PBEsol+D3(BJ) predicts that SiC [P63mc] has a cell volume per atom of 10.2 A^3/atom. In the lab, SiC (R3m) shows a volume of 10.33 Å³/atom (diffraction).

PBE+D3(BJ) predicts that S₄VW [P6̄m2, No. 187] (biaxial ε∥ = +3%, (101̄0) plane) has an electronic DOS in a window of about ±0.2 eV centered on the Fermi energy of 0.271 states/eV per atom, a near-EF spin polarization of -41.28 %, a highest spin moment of any atom of 0.668 μB, a strain energy of 12.17 meV per atom and an avg. in-plane stress (+ = tension) of 3.541 GPa.

r2SCAN gives Bi2RuFeO6 [R3] a cell volume per atom of 12.5 A^3/atom.

PET-MAD-S 1.6 (machine-learned potential) gives Ag₂GePd [P3m1, No. 156] (5 GPa) a cell volume per atom of 16.1 A^3/atom.

PBEsol gives GeSi6C [Pm] (+0.8% uniaxial strain along [010]) an electronic DOS in a window of about ±0.2 eV centered on the Fermi energy of 0.095 states/eV per atom, a strain energy of 0.410 meV per atom and a uniaxial stress (tension positive) of 1.133 GPa.

PET-MAD-S 1.6 (machine-learned potential) predicts that CdS [R3m] has a cell volume per atom of 25.4 A^3/atom. When CdS (F-43m) is measured, the volume is 24.81 Å³/atom (diffraction).

PET-OMAD-S (machine-learned potential) gives TiNb4VN6 [Pmm2] (at 8 GPa) a cell volume per atom of 9.8 A^3/atom.

LDA gives AlC₄Hf₂Ti [Pmmm, No. 47] ([100] axis strained by +1%, remaining dimensions unchanged) a mean distance to the closest neighbouring atom of 2.199 Å, a minimum first-shell coordination distance d_min of Hf of 2.200 Å and a maximum distance from Hf to its first-shell neighbors of 2.255 Å.

PET-OMAD-S (machine-learned potential) predicts that Al₂As₂GaN [P3m1, No. 156] (remark: without LO-TO splitting) has a highest-frequency Γ mode without LO–TO splitting of 653 cm⁻¹.

PBEsol gives ZrTi4N5 [C2/m] (-3% uniaxial strain along [010]) an electronic DOS in a window of about ±0.2 eV centered on the Fermi energy of 0.389 states/eV per atom, a strain energy of 12.61 meV per atom and a uniaxial stress (tension positive) of -13.83 GPa.

LDA predicts that Li₂O₆SbTa [R3, No. 146] has a bulk elastic modulus of 150 GPa.

r2SCAN gives As₂CdGe [Aem2, No. 39] ((100) in-plane biaxial strain of +1.6%, no out-of-plane cell relaxation) a mean distance to the closest neighbouring atom of 2.489 Å, a minimum first-shell coordination distance d_min of Cd of 2.623 Å and a maximum distance from Cd to its first-shell neighbors of 2.714 Å.

PBEsol predicts that Ruddlesden-Popper Ba₂O₄Sn [I4/mmm, No. 139] ((110) in-plane biaxial strain of +3%, no out-of-plane cell relaxation) has a strain energy of 20.63 meV per atom and an avg. in-plane stress (+ = tension) of 6.495 GPa.

LDA predicts that CrGe₂Mn [Fm3̄m, No. 225] (remark: doubtful) has a Voigt–Reuss–Hill shear modulus of 32.52 GPa, a Young's modulus (Voigt–Reuss–Hill average) of 92.30 GPa, a Hill-averaged Poisson ratio of 0.419, a speed of sound (longitudinal, polycrystalline) of 5.228 km/s, a S-wave velocity of the polycrystalline material of 1.949 km/s and a θD from the mean sound velocity of 285.8 K.

optB86b-vdW predicts that AuHO [Aem2, No. 39] (biaxial ε∥ = -2.4%, (100) plane) has a calculated direct band gap of 0.293 eV.

CHGNet 0.3.0 (machine-learned potential) predicts that Ge3Si3N8 [Pm] (+3% uniaxial strain along [100]) has a cell volume per atom of 11.8 A^3/atom.